DFT results

| compound | symmetry | theory | V/N [A^3/atom] | measured |
|---|---|---|---|---|
| L21 ScCu2Ga | - | r2SCAN | 14.4 | volume 14.59 Å³/atom (diffraction) |
| rhombohedral Zr5As2Te4 | R-3m | r2SCAN | 25.0 | - |
| tetragonal Ba2ZnSi2O7 | P-421m | r²SCAN+U | 15.2 | Ba2ZnSi2O7 (C2/c): volume 14.81 Å³/atom (293 K, diffraction) |
| Bi2SiO5 | Cmc21 | PBE0 | 14.1 | - |
| lambda-LaBO3 | - | HSE06+D3 | 12.0 | volume 12.39 Å³/atom (296 K, diffraction) |
| trigonal Bi4AsTe7 | P-3m1 | rev-vdW-DF2 | 33.3 | - |
| rhombohedral Li6CuIn12 | R-3 | r²SCAN+rVV10 | 21.0 | - |
| orthorhombic BaSr2Ga4 | Immm | r2SCAN | 30.3 | - |